Simulation summary

When an Al atom occupying a Ti lattice site in TiO₂ (No. 141) (under +2.4% of biaxial strain in the (001) plane, 1 in 8) is calculated with DFT (PBEsol), the total spin moment ms of the cell is 0.997 Bohr magnetons and the highest spin moment of any atom is 0.109 Bohr magnetons.
When the Co₃Cu₂(001) surface (No. 71) (19.0 Å film) is calculated with vdW-DF-cx (remark: doubtful: it includes the strain energy of another functional's geometry), the surface energy σ is 2.6 J m⁻².
When In₃GaAl₂As₂Sb₄ (No. 5) is calculated with r2SCAN meta-GGA, the DOS within ~0.4 eV of EF is 0.358 states/eV per atom.
When the (100) surface of LiMnPO4 (I-4) (7.2 Å film) is calculated with DFT-LDA, the ionization potential (IP) is 5.9 eV.
When the CuMgS₂(100) surface (No. 12) (6.7 Å film) is calculated with RPBE, the work function φ is 5.1 eV.
We ran DFT-LDA on B2 CoAl (No. 221) and found that its volume is 11 A^3/atom.
We ran DFT-LDA on the CoAuCuIn(110) surface (No. 216) (4.3 Å film) and found that its work function φ is 4.8 eV.
When MgCd₂S₂Se (No. 156) is calculated with DFT (PBE), the lattice constant a is 4.211 Å, the lattice constant c is 10.28 Å, the density ρ is 4.128 g/cm³, the mean nearest-neighbor separation is 2.534 Å and the shortest nearest-neighbor distance is 2.459 Å.
When the monoclinic Ga₂O₃(100) surface (6.1 Å film) is calculated with PW91 (remark: doubtful: it includes the strain energy of another functional's geometry), the surface energy σ is 0.5 J m⁻².
We ran PBE+D3(BJ) on a sheet of CdBrI (P3m1) (1 layer) and found that its mean nearest-neighbor separation is 2.884 Å, its thickness between the outermost atoms is 3.321 Å and its lattice constant a is 4.131 Å.
We ran DFT (PBEsol) on an Al atom occupying a Si lattice site in Ge₃Si (No. 166) (1 in 8) and found that its calculated highest occupied to lowest unoccupied eigenvalue gap is 0.000 eV.
When a sheet of AuI (P42/ncm) (2 layers) is calculated with r2SCAN+rVV10, the directionally averaged hole effective mass (harmonic mean) is 0.393 m_0.
We ran optB88-vdW on an atomically thin sheet of CdI2-type SnSe₂ (2 layers) and found that its conduction band minimum below the vacuum level is 5.6 eV. Experiment gives SnSe2 (P-3m1) an electron affinity of 5.18 eV (n-type).
When the Rh₂CdSn(110) surface (No. 225) (9.0 Å film) is calculated with DFT (PBEsol), the work function φ is 4.8 eV.
We ran HSE03 on a sheet of Hf2Sn2Se3S5 (Cm) (2 layers) and found that its calculated min. direct gap is 0.439 eV.
We ran DFT (PBEsol) on a neutral O monovacancy in ZrSiO (No. 129) (24-atom cell) and found that its DOS within ~0.4 eV of EF is 0.238 states/eV per atom.
We ran rev-vdW-DF2 on an atomically thin sheet of Pb₃Si₂C₃ (No. 156) (1 layer) and found that its DOS within ~0.2 eV of EF is 0.208 states/eV per atom.
When a neutral Gd-on-Y antisite defect in GdYSb₂ (No. 166) (28-atom cell, from the pure elements) is calculated with DFT (PBE), the formation energy E_f is 0.0 eV.
When the NbMoAs₂(11-20) surface (No. 187) (9.5 Å film) is calculated with DFT (PBEsol), the DOS within ~0.2 eV of EF is 0.750 states/eV per atom.
When the SnGe₃(11-20) surface (No. 156) (4.2 Å film, hydrogen-capped) is calculated with DFT (PBE), the calculated min. direct gap is 2.816 eV.
We ran DFT-LDA on a neutral Sb monovacancy in InAlPSb (No. 25) (32-atom cell) (remark: doubtful) and found that its total spin moment ms of the cell is 0.235 Bohr magnetons and its highest spin moment of any atom is 0.046 Bohr magnetons.
When TaSi4C5 (P3m1) is calculated with GFN1-xTB (tight binding) (remark: doubtful: the average over energy may be far from the value at the Fermi level itself, and can even change the other way), the DOS within ~0.4 eV of EF is 0.209 states/eV per atom.
We ran PBE+D3(BJ) on SbAsS3 (Pmn21) and found that its average bond length from As to its 3 closest atoms is 2.411 Å.
When the Fe₃Ni₂(001) surface (No. 71) (19.7 Å film) is calculated with MEAM (force field), the surface energy σ is 2.2 J m⁻².
We ran r2SCAN meta-GGA on the BaCu₂As₂(101) surface (No. 139) (3.9 Å film) and found that its mean nearest-neighbor separation is 2.532 Å, its distance between the top and bottom atomic planes of the slab is 2.885 Å and its shortest nearest-neighbor distance is 2.356 Å.
We ran PBE+D3(BJ) on a neutral Ti vacancy (next to 6 Te) in Ti3Se4Te2 (P-3m1) (36-atom cell, from the pure elements) (remark: doubtful) and found that its formation energy E_f is 3.5 eV.
When AgCuPdSn (No. 31) is calculated with PET-MAD-S 1.6 (machine-learned potential), the bulk elastic modulus is 106 GPa.
We ran DFT (PBE) on alpha-NaFeO2-type KBiS₂ (remark: doubtful: it includes the strain energy of another functional's geometry) and found that its ΔHf is -0.8 eV atom⁻¹.
When a Pb atom occupying an Al lattice site in Li₂AgAl (No. 216) (1 in 8) is calculated with DFT-LDA, the DOS within ~0.4 eV of EF is 0.319 states/eV per atom.
We ran DFT (PBEsol) on an Ag atom occupying a Cu lattice site in L12 Cu₃Pt (1 in 24) and found that its lattice constant a is 3.685 Å, its ⟨dNN⟩ (dopant site, 12-fold coordination) is 2.654 Å and its ΔV_atom/V_atom is 1.363 %.
When CoNi (No. 59) is calculated with DFT (PBEsol), the volume is 10 A^3/atom.
We ran PBE+rVV10L on bcc Fe and found that its DOS within ~0.2 eV of EF is 0.945 states/eV per atom, its ⟨vF⟩ is 4.094 10⁵ m/s, its spin polarisation in the vicinity of the Fermi level is 46.41 % and its highest spin moment of any atom is 2.151 Bohr magnetons. In the lab, it shows an ordered moment of 2.2 μB (for Fe, by neutron scattering).